Calculated properties

Cs2RbFeF6 (Fm-3m)
functional: PBE+U
largest spin moment on one atom: 4.420 μB

NaCl-type barium telluride, -3% uniaxial strain parallel to [111]
functional: PBE+D3
computed smallest direct gap: 1.809 eV

Ga2PAs (Pmc2_1), +2.4% uniaxial strain parallel to [010]
functional: GFN1-xTB (tight binding)
volume: 23 Å³/atom

WGeSiO6 (P2)
functional: DFT-PBEsol
computed band gap: 0.5 eV

Hg4S2TeSe (P-4m2), on the lattice of Cd4S2TeSe
functional: DFT-PBEsol
mean distance to the nearest neighbour: 2.590 Å
mean distance from the Hg site to its 4 nearest neighbours: 2.627 Å

InGaSTe (Pm), (001) in-plane biaxial strain of +2.4%, no out-of-plane cell relaxation
functional: DFT-PBE
mean distance to the nearest neighbour: 2.572 Å
shortest distance from Ga to its first shell of neighbours: 2.397 Å
longest distance from Ga to its first shell of neighbours: 2.713 Å

cubic BaZrO3 (Pm-3m)
functional: PET-OMAD-S (machine-learned potential)
shear modulus (Hill average): 92.62 GPa
Young's modulus (Hill average): 231.1 GPa
elastic constant C11: 304.1 GPa
elastic constant C12: 77.07 GPa
elastic constant C44: 80.83 GPa
Poisson's ratio (Hill average): 0.248
expt.: shear modulus = 103 GPa, Young's modulus = 243 GPa, Poisson's ratio = 0.31

HfTiSe4 (P2_1/m)
functional: PBEsol+U
remark: doubtful
hole mass (harmonic mean over directions): 0.609 m_e

Sr2TiSnO6 (Fm-3m)
functional: MACE-MPA-0 (machine-learned potential)
volume: 13 Å³/atom

Li2NiCuO4 (I-4m2)
functional: PET-OMat-S (machine-learned potential)
lowest optical phonon at the zone centre (negative if imaginary): 163.3 cm⁻¹

PdNiSi (P3m1), +1.5% uniaxial strain along [1-100], other dimensions held
functional: AM05+SOC
density of states within about 0.2 eV of the Fermi level: 0.510 states/eV per atom

KHg2 (Imma), +1.2% uniaxial strain parallel to [100]
functional: DFT-PBE
volume: 35 Å³/atom
expt.: unstrained KHg2 (Imma): volume = 30.55 Å³/atom (diffraction)

cubic Ba2BiTaO6
functional: SevenNet-l3i5 (machine-learned potential)
volume: 16 Å³/atom

cubic perovskite calcium tin oxide
functional: DFT-PBE
electron effective mass: 0.20 m_e

germanium(IV) sulfide-II
functional: DFT (LDA)
static dielectric constant: 10

fcc platinum
functional: DFT-r2SCAN
bulk modulus: 274 GPa
expt.: bulk modulus = 278 GPa (compressibility)

Hf3ZrNb2N6 (P3m1), -1.2% equibiaxial strain in (0001)
functional: PET-OMat-S (machine-learned potential)
volume: 11 Å³/atom

Sr2TiRuO6 (I4/m), -2.4% biaxial strain in the (100) plane
functional: DFT-PBE
spin polarisation near the Fermi level: -68.47 %
largest spin moment on one atom: 1.357 μB
mean in-plane stress, positive in tension: -8.387 GPa

CoPt (Pm-3m)
functional: DFT-PBE
density: 15.43 g/cm³
mean distance to the nearest neighbour: 2.609 Å
lattice constant a: 3.012 Å
shortest distance from Pt to another atom: 2.609 Å
expt.: CoPt (P4/mmm): density = 15.5 g/cm³ (equiatomic permanent-magnet alloy)

cubic barium tin oxide, +2% equibiaxial strain in (111)
functional: PET-OMAD-S (machine-learned potential)
energy relative to the unstrained cell: 10.09 meV/atom
mean in-plane stress, positive in tension: 5.610 GPa

HfSiC2 (R3m)
functional: DFT-PBE
formation energy: 0.0 eV/atom

NaBH8O7 (P-1), +2% equibiaxial strain in (001)
functional: PBE+D3(BJ)
lattice constant a: 6.747 Å
lattice constant b: 7.121 Å
lattice constant c: 7.161 Å
density: 1.760 g/cm³
mean distance to the nearest neighbour: 1.153 Å
shortest distance from H to its first shell of neighbours: 0.978 Å
expt.: NaBH8O7 (P-1): a = 6.837 Å (single crystal, single-crystal X-ray diffraction, on the paper's own axes); unstrained NaBH8O7 (P-1): density = 1.7 g/cm³

MgZnO2 (P4/mmm), -1.5% equibiaxial strain in (100)
functional: PET-OMat-S (machine-learned potential)
volume: 10 Å³/atom

gallium(II) telluride, 2D form, lattice parameters set to GaSe values
functional: DFT (LDA)
electron effective mass: 0.26 m_e

CsPbSnCl5 (Fmmm)
functional: DFT (LDA)
hole mass (harmonic mean over directions): 1.402 m_e
shear modulus (Hill average): 13.80 GPa
Young's modulus (Hill average): 34.86 GPa
Poisson's ratio (Hill average): 0.263
longitudinal speed of sound in a polycrystal: 2.989 km/s

TaS2, sheet
functional: DFT-r2SCAN
work function: 5.1 eV

CdCuO2 (P3m1), +2.4% uniaxial strain along [0001]
functional: DFT-PBEsol
remark: doubtful
magnetic moment: 0.2 μB/atom

Re3Fe3Pt2 (Amm2)
functional: PET-OMat-S (machine-learned potential)
volume: 14 Å³/atom

PtNi (P-6m2)
functional: LDA (VWN)
magnetic moment: 0.5 μB/atom
expt.: Ni0.5Pt0.5 (alloy, Fm-3m): saturation moment per atom = 0.22 μB (average moment per atom)

Sc3LaN (Pm-3m)
functional: rSCAN
computed band gap: 0.0 eV

MoHg6 (Fm-3m)
functional: RPBE
volume: 24 Å³/atom

Zn2SeTe (Pm), Pm chemical order, 44% hetero-pairs
functional: DFT-PBE
remark: doubtful: it includes the strain energy of another functional's geometry
energy relative to the Pm order with 56% unlike pairs: 5.896 meV/atom